Calculated properties

GGA-PBEsol predicts that Ni2Mn in Cmcm, No. 63 (remark: not the ground state; without LO-TO splitting) has a highest-frequency Γ mode without LO–TO splitting of 315 cm-1.
HSE12s predicts that Al4In2LuY in P4/mmm, No. 123 (remark: without LO-TO splitting) has a highest-frequency Γ mode without LO–TO splitting of 275 cm-1.
r²SCAN gives PtRbO6I in P312, No. 149 (remark: without LO-TO splitting) a highest-frequency Γ mode without LO–TO splitting of 670 cm-1.
r²SCAN predicts that Pd4AuLu in F-43m, No. 216 (remark: without LO-TO splitting) has a highest-frequency Γ mode without LO–TO splitting of 314 cm-1.
GGA-PBEsol predicts that Tl3AsS3 in R3m, No. 160 (biaxially strained by -0.8% in the (0001) plane) (remark: without LO-TO splitting) has a highest-frequency Γ mode without LO–TO splitting of 343 cm-1. Experimentally, unstrained Tl3AsS3 (R3m) has a highest zone-centre phonon of 357 cm⁻¹ (powder, 77 K, infrared absorption).
GGA-PBEsol predicts that Ga4Ag3PdBa2 in P-4m2, No. 115 (remark: without LO-TO splitting) has a highest-frequency Γ mode without LO–TO splitting of 192 cm-1.
GGA-PBEsol gives LiH3N3C3Se3Cl in R3m (remark: without LO-TO splitting) a highest-frequency Γ mode without LO–TO splitting of 3293 cm-1.
GGA-PBEsol gives Ni17La2 in R-3m, No. 166 (remark: without LO-TO splitting) a highest-frequency Γ mode without LO–TO splitting of 338 cm-1.
rVV10 predicts that C16H15 in P-1, No. 2 (under an applied pressure of 2 GPa) (remark: without LO-TO splitting) has a highest-frequency Γ mode without LO–TO splitting of 3135 cm-1.
HSE gives SnBePSb in Cc, No. 9 (remark: without LO-TO splitting) a highest-frequency Γ mode without LO–TO splitting of 574 cm-1.
MACE-MPA-0 (machine-learned potential) predicts that RuCoSc10 in P-1, No. 2 (remark: without LO-TO splitting) has a highest-frequency Γ mode without LO–TO splitting of 228 cm-1.
SevenNet-0 (machine-learned potential) predicts that Al2Pd5Yb in I4/mmm, No. 139 (remark: without LO-TO splitting) has a highest-frequency Γ mode without LO–TO splitting of 324 cm-1.
MACE-MPA-0 (machine-learned potential) predicts that AuNaRbBr4 in Pmmm, No. 47 (remark: without LO-TO splitting) has a highest-frequency Γ mode without LO–TO splitting of 177 cm-1.
PET-MAD-S 1.6 (machine-learned potential) gives SnMgAs2 in Cm, No. 8 (remark: without LO-TO splitting) a highest-frequency Γ mode without LO–TO splitting of 322 cm-1.
r²SCAN+D3(BJ) predicts that ScCsH2P2O8 in P21/c, No. 14 (uniaxial strain ∥ [100]: +1.5%) (remark: without LO-TO splitting) has a highest-frequency Γ mode without LO–TO splitting of 3607 cm-1.
PET-MAD-S 1.6 (machine-learned potential) gives In2B3P4Sb in Cm (remark: without LO-TO splitting) a highest-frequency Γ mode without LO–TO splitting of 700 cm-1.
PET-OMAD-S (machine-learned potential) gives Mg2Pb2SnSe5 in I4/mmm (remark: without LO-TO splitting) a highest-frequency Γ mode without LO–TO splitting of 237 cm-1.
EAM (force field) predicts that Au3Ni12Co in P4/mmm, No. 123 (remark: without LO-TO splitting) has a highest-frequency Γ mode without LO–TO splitting of 284 cm-1.
rev-vdW-DF2 gives Cl in Cmce, No. 64 (under an applied pressure of 1.5 GPa) (remark: without LO-TO splitting) a highest-frequency Γ mode without LO–TO splitting of 449 cm-1. As measured, Cl (Cmce) at ambient pressure has a highest zone-centre phonon of 539 cm⁻¹ (Raman spectroscopy).
r²SCAN predicts that Zr4N2O5 in I4cm, No. 108 ((110) plane strained biaxially by +2%, remaining dimensions unchanged) (remark: without LO-TO splitting) has a highest-frequency Γ mode without LO–TO splitting of 723 cm-1.
rVV10 gives C10H6N2O4 in P-1, No. 2 (under an applied pressure of 1.5 GPa) (remark: without LO-TO splitting) a highest-frequency Γ mode without LO–TO splitting of 3210 cm-1.
r²SCAN predicts that W3C2 in Cmcm, No. 63 (remark: without LO-TO splitting) has a highest-frequency Γ mode without LO–TO splitting of 735 cm-1.
SevenNet-l3i5 (machine-learned potential) gives UMo4C4 in I4/m (remark: without LO-TO splitting) a highest-frequency Γ mode without LO–TO splitting of 630 cm-1.
vdW-DF-cx gives KGeO2H in Cmcm (remark: without LO-TO splitting) a highest-frequency Γ mode without LO–TO splitting of 2039 cm-1.
GGA-PBEsol predicts that Pd8SbP2 in C2/m, No. 12 (remark: without LO-TO splitting) has a highest-frequency Γ mode without LO–TO splitting of 363 cm-1.
DFT-LDA gives Co2YSb2 in I4/mmm, No. 139 (remark: without LO-TO splitting) a highest-frequency Γ mode without LO–TO splitting of 277 cm-1.
SevenNet-0 (machine-learned potential) gives Ir4VSc3 in R-3m, No. 166 (remark: without LO-TO splitting) a highest-frequency Γ mode without LO–TO splitting of 218 cm-1.
MACE-MPA-0 (machine-learned potential) gives Mg2AuAlTe4 in I-42m (remark: without LO-TO splitting) a highest-frequency Γ mode without LO–TO splitting of 273 cm-1.
PET-OMAD-S (machine-learned potential) predicts that Au3AgIn3Sb2 in I-4m2 (remark: without LO-TO splitting) has a highest-frequency Γ mode without LO–TO splitting of 152 cm-1.
SevenNet-0+D3(BJ) (machine-learned potential) gives C26H17F2NO4 in P-1, No. 2 (under an applied pressure of 6 GPa) (remark: without LO-TO splitting) a highest-frequency Γ mode without LO–TO splitting of 3449 cm-1.
PET-OMat-S (machine-learned potential) predicts that Au2Ir3 in R-3m, No. 166 (remark: without LO-TO splitting) has a highest-frequency Γ mode without LO–TO splitting of 192 cm-1.
PET-OMAD-S (machine-learned potential) predicts that Al2STe2 in Imm2, No. 44 (remark: without LO-TO splitting) has a highest-frequency Γ mode without LO–TO splitting of 458 cm-1.